DFT results

- rhombohedral NiMn2FeO6 (R3): r2SCAN meta-GGA maximum atomic magnetic moment μ_max 3.81 Bohr magnetons, magnetisation μ0M 0.00 T, lowest energy among non-FM spin configurations, referenced to FM -160 meV per magnetic atom
- monoclinic TlAlCr2O8 (C2/m): r²SCAN+rVV10 cell volume per atom 14.4 Å³/atom
- CaTi2O4-type MgAl2O4: r2SCAN meta-GGA G-modulus 134.3 GPa, E-modulus 334 GPa [lab value: MgAl2O4 (spinel, Fd-3m): shear modulus = 108 GPa (single crystal, 298 K, Hill average from single-crystal elastic constants), Young's modulus = 238 GPa (ceramic, 5% porosity)]
- tetragonal Ca2Fe2O5 (I-42m): r²SCAN+U+rVV10 heat of formation -2.34 eV/atom [lab value: Ca2Fe2O5 (Pnma): formation enthalpy = -2133.8 kJ/mol (298 K)]
- triclinic RbSbBrF3 (P-1): r2SCAN meta-GGA cell volume per atom 22.5 Å³/atom [lab value: volume = 22.29 Å³/atom (diffraction)]
- orthorhombic Ca2CO4 (Pnma): HSE06 hybrid DFT magnetization M 0.00 Bohr magnetons per atom
- trigonal CaPb2F6 (P-3m1): HSE06 hybrid DFT calculated Eg 5.95 eV
- triclinic Mn3O5 (P-1): r²SCAN+U heat of formation -1.93 eV/atom
- Cs4SrCdSe4 (I222): HSE06, on r²SCAN+rVV10's cells HSE06 band gap pressure coefficient 161 meV per GPa, derivative of the HSE06 energy gap with respect to ln V -3.05 eV
- monoclinic NbSe2Br2 (C2/m): r²SCAN+D4 density 5.20 g/cm3, energy above the lowest-energy combination of other phases -15 meV/atom
- tetragonal Rb2PdH2 (I4/mmm): GW (G0W0 from HSE06) calculated Eg 2.50 eV
- monoclinic EuH2B2O3 (P21): r2SCAN meta-GGA (remark: the magnetic order is undecided) maximum atomic magnetic moment μ_max 6.72 Bohr magnetons, magnetisation μ0M 1.08 T, lowest energy among non-FM spin configurations, referenced to FM 0.0 meV per magnetic atom
- hexagonal UAlSi (P6/mmm): r2SCAN meta-GGA density 7.95 g/cm3, energy above the lowest-energy combination of other phases 80 meV/atom, cohesive energy of the solid 4.85 eV/atom, electronic density of states at the Fermi level N(EF) 0.54 per eV per atom
- orthorhombic MnCl2 (Pnnm), transition: Néel: r²SCAN+U+rVV10 fit to orders θCW (fit to energies of magnetic configurations) -127 K, magnon bandwidth W from a fit to the energies of magnetic configurations 16 meV, magnon velocity from energy mapping 6.0 km s⁻¹ [lab value: MnCl2 (R-3m): Curie-Weiss temperature = 3.1 K (fit to data above 0 C, magnetic susceptibility)]
- trigonal Mg6Zr4As3Se7 (P-3m1): r²SCAN+rVV10 magnetization M 0.00 Bohr magnetons per atom
- orthorhombic La4Pt3Ge2Te2 (Imm2): DFT (PBE) magnetization M 0.00 Bohr magnetons per atom